First-principles data

When trigonal PtSeTe in P3m1 (under 2 GPa pressure) is calculated with LAK, the density of states at the Fermi level is 0.289 states/eV per atom and the mean Fermi velocity is 4.994 10⁵ m/s. We ran GGA-PBE on hexagonal TiReTe4 (titanium rhenium telluride) in P-6m2 (under 3 GPa pressure) (remark: doubtful) and found that its density of states at the Fermi level is 0.727 states/eV per atom. When ZrNbN2 in I41/amd is calculated with DFT-LDA, the density of states at the Fermi level is 0.413 states/eV per atom and the energy relative to the P3m1 structure is -498.3 meV/atom. When NbSn2S3Se3 in P3m1 (-4.5% biaxial strain in the (0001) plane, other dimensions held) is calculated with PBE+D3(BJ), the density of states at the Fermi level is 0.243 states/eV per atom, the energy relative to the unstrained cell is 52.36 meV/atom and the mean in-plane stress, positive in tension is -8.973 GPa. When a sheet of ZrTiSe4 (+1.6% biaxial strain in its plane) is calculated with GFN1-xTB (tight binding), the density of states at the Fermi level is 0.328 states/eV per atom, the energy relative to the unstrained cell is 2.651 meV/atom and the mean in-plane stress, positive in tension is 0.705 N/m. When Al (aluminum) (biaxially strained by -3.6% in the (110) plane) is calculated with GGA-PBEsol, the density of states at the Fermi level is 0.384 states/eV per atom, the mean Fermi velocity is 14.71 10⁵ m/s and the mean in-plane stress, positive in tension is -5.020 GPa. We ran GGA-PBE on rhombohedral ZrHfCSe in R3m (biaxially strained by +1.2% in the (0001) plane) (remark: doubtful: the smearing may have much effect on the result) and found that its density of states at the Fermi level is 0.242 states/eV per atom. We ran WC on monoclinic NbTiGeSi3 in C2 and found that its density of states at the Fermi level is 0.257 states/eV per atom. When cubic Fe-Pd compound FePd3 in Pm-3m (constrained to the FeNi3 lattice) is calculated with r2SCAN meta-GGA, the density of states at the Fermi level is 0.540 states/eV per atom, the mean Fermi velocity is 4.057 10⁵ m/s, the spin polarisation near the Fermi level is -48.09 % and the largest spin moment on one atom is 3.162 μB. In the lab, unstrained FePd3 (ordered AuCu3 type, Pm-3m) shows an ordered moment of 2.73 μB (for Fe). When rock-salt InN in Fm-3m (+2.25% shear strain between [110] and [001]) is calculated with WC, the density of states at the Fermi level is 0.005 states/eV per atom. We ran GGA-PBEsol on cubic Al-Re compound AlRe3 in Fm-3m (remark: doubtful) and found that its density of states at the Fermi level is 0.968 states/eV per atom and its mean Fermi velocity is 3.294 10⁵ m/s. When L12 Pt3Pb in Pm-3m is calculated with GGA-PBEsol, the density of states at the Fermi level is 0.306 states/eV per atom, the mean Fermi velocity is 2.857 10⁵ m/s, the shear modulus (Hill average) is 51.68 GPa, the Young's modulus (Hill average) is 143.0 GPa, the elastic constant C11 is 255.2 GPa and the elastic constant C12 is 180.6 GPa. When rock-salt GaAs in Fm-3m is calculated with GGA-PBE, the density of states at the Fermi level is 0.574 states/eV per atom and the mean Fermi velocity is 9.186 10⁵ m/s. When monoclinic Ta2CuP3F3 in Cm is calculated with DFT-LDA (remark: doubtful), the density of states at the Fermi level is 0.364 states/eV per atom. We ran DFT-LDA on cubic Ru4C (ruthenium carbide) in Pm-3m and found that its density of states at the Fermi level is 1.223 states/eV per atom. We ran RPBE on orthorhombic Ag-Al compound AgAl in Pmmn and found that its density of states at the Fermi level is 0.247 states/eV per atom. When trigonal ordered Mo0.5W0.5C in P3m1 is calculated with GGA-PBEsol, the density of states at the Fermi level is 0.283 states/eV per atom and the mean Fermi velocity is 3.429 10⁵ m/s. When cubic ordered Sn0.5Ge0.5 in F-43m is calculated with GGA-PBEsol, the density of states at the Fermi level is 0.035 states/eV per atom. When hexagonal Mn-Pt compound Mn3Pt in P6_3/mmc ([1-100] axis strained uniaxially by +4.5%) is calculated with GGA-PBE, the density of states at the Fermi level is 0.521 states/eV per atom. We ran PBE+D3(BJ) on CuZnAlSb2 in Pmmm and found that its density of states at the Fermi level is 0.417 states/eV per atom. When hexagonal ordered Ta0.5Nb0.5C in P-6m2 (biaxially strained by +2.25% in the (10-10) plane) is calculated with AM05, the density of states at the Fermi level is 0.832 states/eV per atom and the mean Fermi velocity is 3.613 10⁵ m/s. We ran rSCAN on hexagonal MoSi2 (molybdenum disilicide) in P6/mmm and found that its density of states at the Fermi level is 0.463 states/eV per atom. We ran DFT-LDA on hexagonal MnTe (manganese(II) telluride) in P6_3/mmc (under 4 GPa pressure) and found that its density of states at the Fermi level is 1.226 states/eV per atom, its mean Fermi velocity is 2.336 10⁵ m/s, its spin polarisation near the Fermi level is -31.65 % and its largest spin moment on one atom is 1.444 μB. Experiment gives MnTe (hexagonal NiAs type, P63/mmc) at ambient pressure an ordered moment of 4.8 μB (for Mn, neutron diffraction). We ran WC on tetragonal BaSrV2O6 (barium strontium vanadium oxide) in P4/mmm and found that its density of states at the Fermi level is 0.348 states/eV per atom.